DFT results

γ-trilithium phosphate, +3% biaxial strain parallel to (010), zero out-of-plane strain by DFT-PBEsol (remark: without LO-TO splitting) -> highest zone-center phonon frequency 1098 cm⁻¹ [experiment: unstrained Li3PO4 (Pnma): highest zone-centre phonon = 1153 cm⁻¹ (powder, infrared absorption)]
Li2MoO4 [Fd-3m] by SevenNet-l3i5 (machine-learned potential) (remark: without LO-TO splitting) -> highest zone-center phonon frequency 853 cm⁻¹
AuMg5Ga4 [R-3m] by DFT-PBEsol (remark: without LO-TO splitting) -> highest zone-center phonon frequency 275 cm⁻¹
Cr2CoGe [P4/mmm] by rVV10 (remark: without LO-TO splitting) -> highest zone-center phonon frequency 295 cm⁻¹
TiNbSb [I4mm] by vdW-DF-cx (remark: without LO-TO splitting) -> highest zone-center phonon frequency 240 cm⁻¹
C20H8S2 [P21/c], under 4.5 GPa by rVV10 (remark: without LO-TO splitting) -> highest zone-center phonon frequency 3195 cm⁻¹
Zn4N [Pm-3m] by SevenNet-0 (machine-learned potential) (remark: without LO-TO splitting) -> highest zone-center phonon frequency 333 cm⁻¹
CsClF2 [P63/mmc] by PET-MAD-S 1.6 (machine-learned potential) (remark: without LO-TO splitting) -> highest zone-center phonon frequency 508 cm⁻¹
NbW2Re4 [I4mm] by PET-OMat-S (machine-learned potential) (remark: without LO-TO splitting) -> highest zone-center phonon frequency 217 cm⁻¹
TaTiW4 [C2/m] by PET-MAD-S 1.6 (machine-learned potential) (remark: without LO-TO splitting) -> highest zone-center phonon frequency 259 cm⁻¹
ordered AlTe0.5Se0.5 [P-6m2] by HSE06+D3 (remark: without LO-TO splitting) -> highest zone-center phonon frequency 457 cm⁻¹
Nb2RuCu3 [P63/mmc] by PET-OMat-S (machine-learned potential) (remark: without LO-TO splitting) -> highest zone-center phonon frequency 348 cm⁻¹
Mn3FeCo4 [Pmmm] by MEAM (force field) (remark: without LO-TO splitting) -> highest zone-center phonon frequency 317 cm⁻¹
PtAu4Zn4 [I4/mmm] by PET-MAD-S 1.6 (machine-learned potential) (remark: without LO-TO splitting) -> highest zone-center phonon frequency 167 cm⁻¹
Ta5Rh [C2/m] by MACE-MPA-0 (machine-learned potential) (remark: without LO-TO splitting) -> highest zone-center phonon frequency 159 cm⁻¹
LaFe [Cmcm] by DFT-PBEsol (remark: doubtful: it relaxed to a cell whose proportions differ from the given one's by over 8%; without LO-TO splitting) -> highest zone-center phonon frequency 253 cm⁻¹